With r²SCAN+rVV10, we obtain for CuSn3O4 (P4mm) (under 6 GPa pressure) a volume of 14.5 A^3/atom.
With LDA, we obtain for Co3N4 (Fd-3m) a volume of 8.4 A^3/atom.
Calculations on WO2 (I41/amd) with PBEsol yield a volume of 10.7 A^3/atom. In the lab, WO2 (P21/c) shows a volume of 11.09 Å³/atom (diffraction).
With LDA, we obtain for Ga4N3As (Pmm2) a volume of 13.3 A^3/atom.
With PBEsol, we obtain for Hf2TiIrSi4 (Pm) (-0.75% uniaxial strain along [010]) a volume of 15.4 A^3/atom.
With MACE-MPA-0 (machine-learned potential), we obtain for Ba2OsAlSe6 (Fm-3m) a volume of 25.9 A^3/atom.
Calculations on tetragonal TiH2 (+0.5% equibiaxial strain in (110)) with PET-OMat-S (machine-learned potential) yield a volume of 7.2 A^3/atom. Measurements on unstrained TiH2 (I4/mmm) find a volume of 7.25 Å³/atom (diffraction).
With CHGNet 0.3.0 (machine-learned potential), we obtain for ordered Hg0.5Zn0.5S0.5Se0.5 (R3m) (+2% [0001] uniaxial strain) a volume of 25.4 A^3/atom.
Calculations on La2PtAlSi2 (Imm2) with PET-OMAD-S (machine-learned potential) yield a volume of 22.0 A^3/atom.
With PET-MAD-S 1.6 (machine-learned potential), we obtain for CdZn2O3 (Imm2) (-1.5% equibiaxial strain in (001)) a volume of 13.0 A^3/atom.
Calculations on Mn2SnS4 (Cmmm) (-1.2% biaxial strain in the (001) plane) with PBEsol yield a volume of 18.4 A^3/atom.
Calculations on HfTiI8 (P2) (+1% uniaxial strain along [100]) with PET-OMAD-S+D3(BJ) (machine-learned potential) yield a volume of 34.2 A^3/atom.